## Li2CrO3 [C2/m]
LDA results
remark: not the ground state
highest spin moment of any atom: 1.650 μ_B

## orthorhombic Ag$_{2}$PtV$_{3}$O$_{8}$ [Cmc2$_{1}$]
PBE+U results
highest spin moment of any atom: 1.880 μ_B

## MnCd3SeTe3 [Amm2], at 4 GPa
vdW-DF-cx results
highest spin moment of any atom: 4.348 μ_B

## hexagonal Nb$_{2}$Fe$_{3}$Ge [P6$_{3}$/mmc]
PBE results
highest spin moment of any atom: 1.690 μ_B

## O3-sodium chromite [R$\bar{3}$m]
PBEsol results
remark: not the ground state
highest spin moment of any atom: 2.827 μ_B

## tetragonal Li$_{2}$MnNb$_{2}$O$_{7}$ [I4/mmm]
PBE+U results
highest spin moment of any atom: 4.690 μ_B

## ilmenite-type MnSnO3 [R-3], +1.5% uniaxial strain along [1-100]
PBE+U results
highest spin moment of any atom: 4.606 μ_B

## hexagonal Ni$_{6}$GeO$_{8}$ [P6$_{3}$mc]
r²SCAN results
highest spin moment of any atom: 1.580 μ_B

## monoclinic SrMnGaF$_{7}$ [C2]
r²SCAN results
highest spin moment of any atom: 4.620 μ_B

## orthorhombic calcium ferrite (CaFe$_{2}$O$_{4}$) [Pnma]
r²SCAN results
highest spin moment of any atom: 4.060 μ_B
lab value: ordered moment 4 μB (for Fe, 4.2 K)

## CsMnSnO4 [Pna21, no. 33]
r²SCAN results
highest spin moment of any atom: 3.620 μ_B

## orthorhombic TlCu$_{6}$VO$_{8}$ [Imm2]
r²SCAN results
highest spin moment of any atom: 3.280 μ_B

## cubic Y$_{2}$FeAlO$_{6}$ [Fm$\bar{3}$m], pressurized to 20 GPa
PBE+U results
highest spin moment of any atom: 4.362 μ_B

## orthorhombic Cr$_{2}$Fe$_{2}$Zr$_{2}$Si$_{5}$ [Ibam]
PBE results
highest spin moment of any atom: 1.490 μ_B

## rutile nickel fluoride
PBEsol+U results
highest spin moment of any atom: 1.793 μ_B
lab value: ordered moment 2 μB (tetragonal, for Ni, 23 K)

## Na2LiFeF6 [P21/c]
PBE+U results
highest spin moment of any atom: 4.420 μ_B

## monoclinic double perovskite Sr$_{2}$NiTeO$_{6}$, at the lattice parameters of Sr$_{2}$ZnTeO$_{6}$
PBEsol results
highest spin moment of any atom: 1.574 μ_B

## Sr2RuNbO6 [P4/mcc]
HSE06 results
highest spin moment of any atom: 0.000 μ_B

## monoclinic Rb$_{3}$NiGe$_{2}$O$_{7}$ [C2/c]
PBE+U results
highest spin moment of any atom: 2.090 μ_B

## spinel cadmium chromium sulfide, (001)-layered antiferromagnetic order
PBEsol results
highest spin moment of any atom: 2.602 μ_B
energy referenced to the state obtained from a ferromagnetic (FM) initial guess: 44.33 meV per Cr atom
lab value: CdCr2S4 (normal cubic spinel, Fd-3m): ordered moment 3 μB (single crystal, for Cr, 2 K, SQUID magnetometry)

## rhombohedral bismuth ferrite [R3c], [0001] axis strained uniaxially by -1%
PBEsol results
highest spin moment of any atom: 3.600 μ_B
strain energy: 0.590 meV atom⁻¹
uniaxial stress (+ tensile, − compressive): -1.233 GPa
lab value: unstrained BiFeO3 (R3c): ordered moment 3.75 μB (for Fe)

## rhombohedral Mn$_{2}$STe [R$\bar{3}$m], [0001] axis strained uniaxially by +2.4%
SCAN results
highest spin moment of any atom: 4.075 μ_B

## rhombohedral Li$_{2}$NiMn$_{3}$O$_{8}$ [R$\bar{3}$m]
LDA results
remark: not the ground state
highest spin moment of any atom: 2.568 μ_B
lab value: LiNi0.5Mn1.5O4 (P4332): ordered moment 2.8 μB (for Mn, at 5 K, by neutron diffraction, on a powder)

## CsYNiF6 [Imma]
r²SCAN results
highest spin moment of any atom: 1.760 μ_B